formula  symmetry  system  method  average volume per atom [A^3/atom]  experimental value
orthorhombic VTiO4  Pmn21, #31  +0.5% biaxial strain in the (001) plane  PBEsol  10.1  -
BaK2S2  P-3m1  -  PBEsol  31.7  -
orthorhombic Fe2Mn  Fmmm, #69  -  PBE  11.2  -
hexagonal MoWSe4  P-6m2, #187  -  rev-vdW-DF2  20.6  -
orthorhombic TiHfSe4  Cmmm, #65  at 6 GPa  MACE-MPA-0 (machine-learned potential)  22.9  -
TlInAs2  P4/mmm  -  MACE-MPA-0 (machine-learned potential)  26.3  -
sphalerite ZnTe  -  -1% biaxial strain in the (111) plane  PBE  29.1  unstrained ZnTe (F-43m): volume = 28.08 Å³/atom (diffraction)
dhcp Pd  P63/mmc, #194  +3% biaxial strain in the (0001) plane  MEAM (force field)  15.2  unstrained Pd (Fm-3m): volume = 14.71 Å³/atom (diffraction)
tetragonal ZnGeO2  P4/nmm, #129  -  vdW-DF-cx  12.9  -
TaRuCoAl  P4mm  at 2 GPa  PBE  13.9  -
tetragonal AlScY2O6  I4/m, #87  -  PBEsol  11.1  -
K2OsBr6  Fm-3m  -  MACE-MPA-0 (machine-learned potential)  33.7  volume = 30.35 Å³/atom (diffraction)
Ta3NbN4O4  Cm  +2% biaxial strain in the (001) plane  MACE-MPA-0 (machine-learned potential)  14.3  -
fluorite-type CoSi2  -  -1.5% uniaxial strain along [110]  LDA  12.2  unstrained CoSi2 (Fm-3m): volume = 12.87 Å³/atom (diffraction)
orthorhombic Ti3LiO4  Cmmm, #65  at 20 GPa  MACE-MPA-0 (machine-learned potential)  8.5  -
rhombohedral SnGe2N4  R3m, #160  +1.6% biaxial strain in the (0001) plane  PBE  11.7  -